First-principles data

Rb3Ta2AsS11 (space group Cc) / r2SCAN0 / calculated direct gap E_g^dir 3.81 eV [expt.: optical gap = 2.21 eV (powder, electronic absorption spectroscopy)]
K2SO4 (space group Pnma) / optB86b-vdW / isotropic modulus of rigidity 19.5 GPa / isotropic Young's modulus 49.2 GPa / Poisson's ratio (polycrystalline average) 0.264 / elastic stiffness c11 66.0 GPa / elastic stiffness c12 23.1 GPa / elastic stiffness c13 21.9 GPa [expt.: shear modulus = 17.4 GPa, Young's modulus = 44.1 GPa, Poisson's ratio = 0.27]
Li2MoO3(TeO3) (space group P21/c), r2SCAN-optimized structure / G0W0 from r2SCAN / calculated direct gap E_g^dir 5.28 eV
TaNi3 (space group P21/m) / r2SCAN+D3 / ΔE_f -0.3 eV/atom
WB4 (space group P63/mmc) / vdW-DF3-opt2 / isotropic modulus of rigidity 210 GPa / isotropic Young's modulus 510 GPa / Poisson's ratio (polycrystalline average) 0.216 / elastic stiffness c11 560 GPa / elastic stiffness c12 125 GPa / elastic stiffness c13 106 GPa
CePt (space group Cmcm) / revPBE+D3 / site-resolved spin magnetic moment of Ce 0.42 μ_B
hexagonal WC (space group P-6m2) / BLYP / lattice parameter a 2.959 Å / unit cell dimension c 2.872 Å [expt.: a = 2.906, c = 2.838 Å (hexagonal, X-ray diffraction)]
gamma-CuBr, r2SCAN-optimized structure / LC-ωPBE / calculated bandgap 7.1 eV [expt.: band gap = 2.96 eV (sphalerite, 298 K)]
Ba2ZnV2O8 (space group P21/c) / HSE06 hybrid DFT / lattice parameter a 7.991 Å / unit-cell parameter b 16.242 Å / unit cell dimension c 6.156 Å / lattice angle β 90.36 degrees
RhSn2 (space group I4/mcm) / MACE-MPA-0 (a learned potential that was trained on PBE), at its own relaxed structure and not DFT's / ΔE_f -0.4 eV/atom
cubic Laves phase HfCo2 / r2SCAN0 / site-resolved spin magnetic moment of Hf 0.50 μ_B / site-resolved spin magnetic moment of Co 2.12 μ_B
AsI3 (space group R-3) / vdW-DF-cx (remark: it relaxed far from the starting structure) / ΔE_f -0.2 eV/atom [expt.: formation enthalpy = -13.7 kcal/mol (298 K)]
clinopyroxene LiCrGe2O6 (space group P21/c) / r2SCAN+U / site-resolved spin magnetic moment of Cr 2.40 μ_B [expt.: ordered moment = 2.33 μB (for Cr)]
rhodochrosite (MnCO3) / vdW-DF2 / B_0 94 GPa [expt.: bulk modulus = 108 GPa (compression equation of state)]
B2 ScRh (space group Pm-3m) / BLYP / ΔE_f -1.1 eV/atom [expt.: formation enthalpy = -189 kJ/mol]
Gd3Ga5O12 (space group Ia-3d) / r2SCAN+rVV10 (remark: in its own antiferromagnetic order) / net magnetic moment μ 0.0 μB per atom